α-SnO (space group P4/nmm) (+3% biaxial strain in the (001) plane) was studied in LDA (remark: without LO-TO splitting), where its highest Γ-point phonon frequency equals 419 cm-1.
MgTe3 (magnesium telluride) (space group #113) (-1% biaxial strain in the (001) plane) was studied in GGA-PBEsol (remark: without LO-TO splitting), where its highest Γ-point phonon frequency equals 244 cm-1.
Within r²SCAN, A15 Mo3Os (+2.4% biaxial strain in the (001) plane) (remark: without LO-TO splitting) is found to have a highest Γ-point phonon frequency of 254 cm-1.
ScAlN2 (space group P4/mmm) was studied in GGA-PBEsol (remark: without LO-TO splitting), where its highest Γ-point phonon frequency equals 637 cm-1.
MgZnSc4O8 (space group F-43m) was studied in GGA-PBE (remark: without LO-TO splitting), where its highest Γ-point phonon frequency equals 604 cm-1.
antiperovskite FLi3O (space group #221) was studied in GGA-PBEsol (remark: without LO-TO splitting), where its highest Γ-point phonon frequency equals 759 cm-1.
rock-salt vanadium carbide (space group #225) (at 5 GPa) was studied in PET-MAD-S 1.6 (machine-learned potential) (remark: without LO-TO splitting), where its highest Γ-point phonon frequency equals 538 cm-1.
Within PET-OMAD-S (machine-learned potential), W2MoSi6 (tungsten molybdenum silicide) (space group #21) (remark: without LO-TO splitting) is found to have a highest Γ-point phonon frequency of 410 cm-1.
Ti3Ta2Nb2N7 (titanium tantalum niobium nitride) (space group #160) was studied in PET-OMAD-S (machine-learned potential) (remark: without LO-TO splitting), where its highest Γ-point phonon frequency equals 610 cm-1.
Cs2RbBiF6 (cesium rubidium bismuth fluoride) (space group #225) (on the lattice of Cs2RbYF6) was studied in PET-MAD-S 1.6 (machine-learned potential) (remark: without LO-TO splitting), where its highest Γ-point phonon frequency equals 477 cm-1.
Experiment gives GaAs (F-43m) a highest zone-centre phonon of 269 cm⁻¹ (far-infrared ellipsometry). rock-salt gallium arsenide (space group #225) was studied in GGA-PBE (remark: without LO-TO splitting), where its highest Γ-point phonon frequency equals 111 cm-1.
InGa2As3 (space group I-4m2) (+2.4% biaxial strain in the (001) plane, other dimensions held) was studied in GGA-PBEsol (remark: without LO-TO splitting), where its highest Γ-point phonon frequency equals 236 cm-1.
LaAu intermetallic (space group #63) was studied in WC (remark: without LO-TO splitting), where its highest Γ-point phonon frequency equals 132 cm-1.
Experimentally, InP (zinc blende (B3), F-43m) has a highest zone-centre phonon of 306.9 cm⁻¹ (confocal micro-Raman). wurtzite InP (space group P63mc) was studied in GGA-PBEsol (remark: without LO-TO splitting), where its highest Γ-point phonon frequency equals 329 cm-1.
ordered Ga0.5Al0.5P0.5Sb0.5 (space group #25) was studied in GGA-PBE (remark: without LO-TO splitting), where its highest Γ-point phonon frequency equals 384 cm-1.
Within PET-OMat-S (machine-learned potential), Co3Pd intermetallic (space group #187) (remark: without LO-TO splitting) is found to have a highest Γ-point phonon frequency of 279 cm-1.
AlAs6B5 (space group #38) was studied in GFN1-xTB (tight binding) (remark: without LO-TO splitting), where its highest Γ-point phonon frequency equals 947 cm-1.
InGaPAs (space group P3m1) (+2.25% uniaxial strain along [0001], other dimensions held) was studied in GGA-PBEsol (remark: without LO-TO splitting), where its highest Γ-point phonon frequency equals 321 cm-1.
Ag2Cd intermetallic (space group #139) (-0.75% biaxial strain in the (001) plane) was studied in GGA-PBEsol (remark: without LO-TO splitting), where its highest Γ-point phonon frequency equals 139 cm-1.
Within r²SCAN, AlAsBiIn (space group #156) (on the lattice of InAlAsSb) (remark: without LO-TO splitting) is found to have a highest Γ-point phonon frequency of 298 cm-1.
CuZr intermetallic (space group #221) (+1.5% biaxial strain in the (111) plane) was studied in EAM (force field) (remark: without LO-TO splitting), where its highest Γ-point phonon frequency equals 194 cm-1.
TaRuC2 (tantalum ruthenium carbide) (space group #123) was studied in GGA-PBE (remark: without LO-TO splitting), where its highest Γ-point phonon frequency equals 552 cm-1.
Within rVV10, AsP3 (space group #8) (remark: without LO-TO splitting) is found to have a highest Γ-point phonon frequency of 428 cm-1.
In the lab, LiCl (Fm-3m) shows a highest zone-centre phonon of 201 cm⁻¹ (film, far-infrared transmission). B1 lithium chloride (-2% biaxial strain in the (001) plane) was studied in PBE+D4 (remark: without LO-TO splitting), where its highest Γ-point phonon frequency equals 243 cm-1.